Simulation summary

We ran rev-vdW-DF2 on hexagonal LaBr3 and found that its lattice constant a is 7.940 Å and its lattice constant c is 4.504 Å. In experiments on it, a = 7.965, c = 4.512 Å.
We ran revTPSS on chalcopyrite CuAlSe2 and found that its lattice constant a is 5.587 Å and its lattice constant c is 11.047 Å. In experiments on it, a = 5.617, c = 10.92 Å (chalcopyrite, 298 K).
When K2Sn2S5 (C2/c) is calculated with rVV10, the lattice constant a is 11.228 Å, the lattice constant b is 7.724 Å, the lattice constant c is 11.728 Å and the cell angle β is 107.77 degrees.
When chromite (FeCr2O4) is calculated with r2SCAN+D3 (remark: D3 may have made this false), the lattice constant a is 8.328 Å. In the lab, it shows a = 8.378 Å (spinel, 298 K).
We ran MS2 on delta-Er2S3 (P21/m) and found that its lattice constant a is 10.041 Å, its lattice constant b is 3.952 Å, its lattice constant c is 17.429 Å and its cell angle β is 98.65 degrees.
When clinopyroxene CaMgSi2O6 is calculated with BLYP, the lattice constant a is 9.981 Å, the lattice constant b is 9.101 Å, the lattice constant c is 5.382 Å and the cell angle β is 106.97 degrees. Measurements on it find a = 9.747, b = 8.932, c = 5.249 Å (powder XRD, on the paper's own axes).
When L12 PdAu3 (Pm-3m) is calculated with PBE, the lattice constant a is 4.103 Å.
When orthorhombic ZnSiN2 (Pna21) is calculated with HSE06+D3, the lattice constant a is 5.197 Å, the lattice constant b is 6.215 Å and the lattice constant c is 4.982 Å. Experiment gives ZnSiN2 (Pna21) a = 5.246, b = 6.28, c = 5.022 Å (powder XRD, on the paper's own axes).